Calculated properties

modified-fluorite ruthenium oxide / r2SCAN / cell volume per atom: 9.5 Å3/atom; vs measured: RuO2 (P42/mnm): volume 10.45 Å³/atom (diffraction)
RuCrMo2N4 (P3m1) / PBEsol (remark: without LO-TO splitting) / highest optical phonon frequency at Γ: 640 cm^-1
Sc6TeO12 (R-3), Y substituting for Sc (YSc), 1 out of 12 / HSE06 / lattice parameter along the a axis: 9.284 Å / lattice parameter c: 8.777 Å / mean dopant-site bond length (CN = 6): 2.244 Å / relative change in mean atomic volume: 1.666 %
NiHf2C (Cmcm) / MACE-MPA-0 (machine-learned potential) / cell volume per atom: 14.4 Å3/atom